Computed values

- ClLiO₄ (I4̄2m): r2SCAN meta-GGA V/N 11.5 Å^3/atom; vs experiment: ClLiO4 (Pnma): volume = 11.91 Å³/atom (173 K, diffraction)
- BaLi₂P₂ (I4/mmm): PET-OMAD-S (machine-learned potential) V/N 19.3 Å^3/atom
- CsKCl2 (R-3m): r2SCAN meta-GGA V/N 54.8 Å^3/atom
- TaTi₂Zr (Fm3̄m): TM V/N 18.4 Å^3/atom
- B₃CY₂ (Imm2): DFT (PBEsol) V/N 11.1 Å^3/atom
- InLa₃S (Pm3̄m): HSE06 hybrid DFT V/N 33.2 Å^3/atom
- InTi₃Zn₂ (Cmmm): HSE06 hybrid DFT V/N 16.9 Å^3/atom
- As₄Mg₂Sr₃ (C2/m): r2SCAN+SOC V/N 26.6 Å^3/atom
- Cl₆CsGaSr (P312): PBEsol+D3(BJ) V/N 32.4 Å^3/atom
- Au₃LiY₄ (P4/mmm), +2.4% biaxial strain in the (001) plane: PET-OMat-S (machine-learned potential) V/N 24.3 Å^3/atom
- TiGaSi (Cmcm): HISS V/N 14.6 Å^3/atom
- Bi₂KMg₂Rb (P4mm): AM05 V/N 34.6 Å^3/atom
- Cu₃S₄Sb (P4̄3m): DFT (PBEsol) V/N 19.0 Å^3/atom; vs experiment: Cu3S4Sb (I-42m): volume = 19.55 Å³/atom (diffraction)
- LuO₄Y (Cm): revTPSS V/N 12.1 Å^3/atom
- InN₆Sc₄Y (P3̄m1): DFT-LDA V/N 11.5 Å^3/atom
- GaI₄NaRb₂ (P2/m), at 2 GPa: DFT-LDA V/N 34.5 Å^3/atom
- Cu₂O₃Si (Imm2): r2SCAN meta-GGA V/N 10.7 Å^3/atom
- L21 AlNbRu₂, +0.5% uniaxial strain along [111]: HSE06 hybrid DFT V/N 14.4 Å^3/atom; vs experiment: unstrained AlNbRu2 (Fm-3m): volume = 14.43 Å³/atom (diffraction)
- C₂Co₄CuFeSc₂ (I4/mmm), at 2 GPa: vdW-DF3-opt1 V/N 10.8 Å^3/atom
- RbBrF2 (R-3m): DFT (PBEsol) V/N 27.0 Å^3/atom
- N₃ScZr₂ (Immm): rSCAN V/N 11.8 Å^3/atom
- Te₂V (P6̄m2), -1% biaxial strain in the (0001) plane: r2SCAN+rVV10 V/N 26.6 Å^3/atom; vs experiment: unstrained Te2V (C2/m): volume = 24.47 Å³/atom (diffraction)
- CuGa₂Hf (P4/mmm): HSE06 hybrid DFT V/N 15.9 Å^3/atom
- TiMo2Ni9 (Fmmm): EAM (force field) V/N 12.0 Å^3/atom